Calculated properties

TPSS run on PdSiS₃ [C2/m], Sb_Pd, 1/6 substitution (remark: doubtful: the moment doesn't fit the electron count, so bands are partly filled on this k-mesh) finished: calculated largest spacing between adjacent energy levels near the Fermi level = 0.583 eV, calculated occupied-unoccupied gap = 0.000 eV
HSE06 run on BaMgAg2V2O8 [P-3], Sn substituting for V, 1 in 6 finished: calculated largest spacing between adjacent energy levels near the Fermi level = 2.668 eV, calculated occupied-unoccupied gap = 1.106 eV, net μ_spin per cell = 1 Bohr magnetons, largest on-site spin moment = 0.423 Bohr magnetons
r2SCAN+rVV10 run on Sr3Ti2SnO9 [P-3m1], Hf substituting for Ti, 1 in 4 finished: calculated largest spacing between adjacent energy levels near the Fermi level = 3.012 eV, calculated occupied-unoccupied gap = 3.012 eV
GW (G0W0 from HSE06) run on InAlN2 [Cm] finished: calculated largest spacing between adjacent energy levels near the Fermi level = 2.808 eV, calculated occupied-unoccupied gap = 2.808 eV [lab value: Al0.5In0.5N (alloy, wurtzite, P63mc): optical gap = 2.56 eV (film, sputtered on sapphire, degenerate n-type 10^20-10^21 cm-3, Burstein-Moss shifted)]
RS-DDH run on Ag2InAsTe4 [I-4] finished: calculated largest spacing between adjacent energy levels near the Fermi level = 1.023 eV, calculated occupied-unoccupied gap = 1.023 eV
r²SCAN run on Sc₂HfSiO₇ [Cm] finished: calculated largest spacing between adjacent energy levels near the Fermi level = 5.109 eV, calculated occupied-unoccupied gap = 5.109 eV
HSE06 run on lithium gold nitride (Li₇AuN₂) [Cmmm] finished: calculated largest spacing between adjacent energy levels near the Fermi level = 0.364 eV, calculated occupied-unoccupied gap = 0.364 eV
HSE06 run on magnesium zinc oxide (MgZn₂O₃) [Cc], S_O (site 1 of 3), 1/18 substitution finished: calculated largest spacing between adjacent energy levels near the Fermi level = 2.947 eV, calculated occupied-unoccupied gap = 2.947 eV [lab value: MgZn2O3 (alloy, P63mc): band gap = 3.99 eV (film, optical transmission)]
rev-vdW-DF2 run on ordered K₁.₅Na₀.₅AuSb [Pm], Hg_Au, 1/8 substitution finished: calculated largest spacing between adjacent energy levels near the Fermi level = 0.289 eV, calculated occupied-unoccupied gap = 0.000 eV
PBEsol run on ordered LiBaP₀.₅Sb₀.₅ [P6̄m2], Vac_P⁰, 24-site supercell finished: calculated largest spacing between adjacent energy levels near the Fermi level = 0.202 eV, calculated occupied-unoccupied gap = 0.000 eV
HSE06+D3(BJ) run on In4Ga4S3Se5 [P3m1], neutral S vacancy (site 3 of 3), 48-atom cell finished: calculated largest spacing between adjacent energy levels near the Fermi level = 1.258 eV, calculated occupied-unoccupied gap = 1.258 eV
r²SCAN run on FeGe₁₁N₁₂O₆ [P1] finished: calculated largest spacing between adjacent energy levels near the Fermi level = 0.935 eV, calculated occupied-unoccupied gap = 0.477 eV
r2SCAN+rVV10 run on cadmium zinc oxide (CdZn₂O₃) [Cc], Vac_Cd⁰, 36-site supercell finished: calculated largest spacing between adjacent energy levels near the Fermi level = 0.722 eV, calculated occupied-unoccupied gap = 0.000 eV
LDA+SOC run on SbTeCl [P3m1], Te_Cl⁰, 27-site supercell finished: calculated largest spacing between adjacent energy levels near the Fermi level = 0.228 eV, calculated occupied-unoccupied gap = 0.000 eV
PBEsol run on ordered In₀.₂₅Al₀.₇₅P₀.₂₅As₀.₇₅ [P3m1] finished: calculated largest spacing between adjacent energy levels near the Fermi level = 0.999 eV, calculated occupied-unoccupied gap = 0.999 eV
r2SCAN+rVV10 run on HgMnO3 [R-3], neutral O vacancy, 40-atom cell finished: calculated largest spacing between adjacent energy levels near the Fermi level = 0.920 eV, calculated occupied-unoccupied gap = 0.920 eV
MN12-SX run on chalcopyrite CuAlSe₂, B_Al, 1/8 substitution finished: calculated largest spacing between adjacent energy levels near the Fermi level = 2.454 eV, calculated occupied-unoccupied gap = 2.454 eV [lab value: undoped CuAlSe2 (chalcopyrite, I-42d): band gap = 2.65 eV (110 K, direct)]
HSE06 run on Cs2Pd2CoS4 [Fmmm], neutral Cs vacancy, 36-atom cell (remark: doubtful) finished: calculated largest spacing between adjacent energy levels near the Fermi level = 1.358 eV
HSE06 run on lithium gold phosphide (LiAuP₂) [C2/m] finished: calculated largest spacing between adjacent energy levels near the Fermi level = 0.773 eV, calculated occupied-unoccupied gap = 0.773 eV
r²SCAN run on HP-Bi₂O₃ [P31c] finished: calculated largest spacing between adjacent energy levels near the Fermi level = 2.108 eV, calculated occupied-unoccupied gap = 2.108 eV [lab value: Bi2O3 (P21/c): band gap = 2.8 eV (approximate)]
HSE06 run on potassium lead oxide (K₂PbO₃) [Cmc2₁], Bi_Pb, 1/6 substitution finished: calculated largest spacing between adjacent energy levels near the Fermi level = 1.477 eV, calculated occupied-unoccupied gap = 0.858 eV, net μ_spin per cell = 1 Bohr magnetons, largest on-site spin moment = 0.205 Bohr magnetons
HSE06 run on NaAuSe2 [P21/c], neutral He interstitial, 32-atom cell finished: calculated largest spacing between adjacent energy levels near the Fermi level = 1.612 eV, calculated occupied-unoccupied gap = 1.612 eV
HISS run on LaYSiO₅ [Pc] finished: calculated largest spacing between adjacent energy levels near the Fermi level = 7.226 eV, calculated occupied-unoccupied gap = 7.226 eV
r2SCANh run on Si₆CGe₅ [C222] finished: calculated largest spacing between adjacent energy levels near the Fermi level = 0.773 eV, calculated occupied-unoccupied gap = 0.773 eV
HSE06 run on ordered Mg₀.₂Cd₀.₈S₀.₆Se₀.₄ [P1] finished: calculated largest spacing between adjacent energy levels near the Fermi level = 2.183 eV, calculated occupied-unoccupied gap = 2.183 eV
PBEsol run on Ge₂SiN₄ [I4̄2d] finished: calculated largest spacing between adjacent energy levels near the Fermi level = 2.583 eV, calculated occupied-unoccupied gap = 2.583 eV
r2SCANh run on TlSbO₃ [R3̄], S_O, 1/18 substitution finished: calculated largest spacing between adjacent energy levels near the Fermi level = 3.662 eV, calculated occupied-unoccupied gap = 3.662 eV
HSE06 run on tetragonal AgInS₂, P_In, 1/8 substitution finished: calculated largest spacing between adjacent energy levels near the Fermi level = 1.142 eV, calculated occupied-unoccupied gap = 1.142 eV [lab value: undoped AgInS2 (chalcopyrite, I-42d): band gap = 1.9 eV (298 K, low-temperature form)]
DD-RSH-CAM run on Cd₇S₆Se [P1], Zn_Cd (site 4 of 7), 1/14 substitution finished: calculated largest spacing between adjacent energy levels near the Fermi level = 2.498 eV, calculated occupied-unoccupied gap = 2.498 eV
r²SCAN run on aluminum antimonide (AlSb), Br_Sb, 1/16 substitution finished: calculated largest spacing between adjacent energy levels near the Fermi level = 1.095 eV, calculated occupied-unoccupied gap = 0.118 eV [lab value: undoped AlSb (F-43m): band gap = 1.6 eV]
WC run on cadmium zinc sulfide (Cd₄Zn₃S₇) [Imm2] finished: calculated largest spacing between adjacent energy levels near the Fermi level = 1.348 eV, calculated occupied-unoccupied gap = 1.348 eV
rVV10 run on ZnTeMoO₆ [P2₁2₁2], vanadium incorporated on the Mo sublattice, 1/4 substitution (remark: doubtful: the cell isn't fully relaxed) finished: calculated largest spacing between adjacent energy levels near the Fermi level = 2.655 eV, calculated occupied-unoccupied gap = 0.000 eV